Computed values

When Cl₂INZn₃ (space group Pm) is calculated with rVV10, the volume is 22.1 A^3/atom.
When C₄NbSiV₂ (space group P3m1) is calculated with optB88-vdW, the electronic density of states near the Fermi level (within about 0.2 eV) is 0.622 states/eV per atom.
We ran r²SCAN on RbAuClF2 (space group C2/m) (remark: doubtful) and found that its harmonic mean of the directional hole effective masses is 2.592 m0.
We ran GW (G₀W₀@r2SCAN) on MgN₄SnY₂ (space group I4̄2m) and found that its calculated energy gap is 1.99 eV.
We ran HSE on Cd2STe (space group P-4m2) and found that its calculated minimum direct band gap is 1.362 eV.
Measurements on AlN (P63mc) find a band gap of 6.28 eV (wurtzite, 300 K). When wurtzite aluminum nitride is calculated with PBE0, the calculated minimum direct band gap is 6.340 eV.
We ran r²SCAN on MnNi3S4 (space group P-43m) (-2.25% biaxial strain in the (110) plane, other dimensions held) and found that its nearest-neighbor distance averaged over all atoms is 2.149 Å, its min. Mn–1NN distance is 2.140 Å and its maximum first-shell bond length around manganese is 2.141 Å.
When Hg3Zn2Te5 (space group Imm2) is calculated with Stillinger-Weber (force field), the lowest optical phonon frequency at Γ (imaginary shown as negative) is 33.62 cm^-1.
Experiment gives unstrained HfB2 (P6/mmm) a volume of 9.90 Å³/atom (diffraction). When AlB2-type HfB2 (space group P6/mmm) (+0.75% biaxial strain in the (10-10) plane) is calculated with r2SCAN+D3(BJ)+SOC, the volume is 9.9 A^3/atom.
We ran HSE on CoNiCuAl2 (space group P3m1) (+1.5% shear strain between [0001] and [1-100]) (remark: without LO-TO splitting) and found that its top zone-centre optical mode is 393 cm^-1.
When half-Heusler RuTeZr is calculated with GGA-PBEsol (remark: without LO-TO splitting), the top zone-centre optical mode is 215 cm^-1.
We ran HSE06+BSE on ClNaO₂ (space group C2/c) and found that its Eb (lowest direct exciton) is 3.037 eV.
We ran r²SCAN on Al₄GaN₄P (space group P1) and found that its calculated energy gap is 2.65 eV.
When Co₄P₄S₃Se (space group R3) (biaxially strained by +1.2% in the (101̄0) plane) is calculated with DSH, the calculated minimum direct band gap is 2.420 eV.
We ran GGA-PBEsol on KNb₂O₆Rb (space group I4mm) and found that its average electronic part of the relative permittivity is 5.692 and its polarization-averaged long-wavelength refractive index is 2.386.
When WZr₄ (space group I4/m) (keeping the Ti₄W lattice) is calculated with HSEsol, the calculated energy gap is 0.00 eV.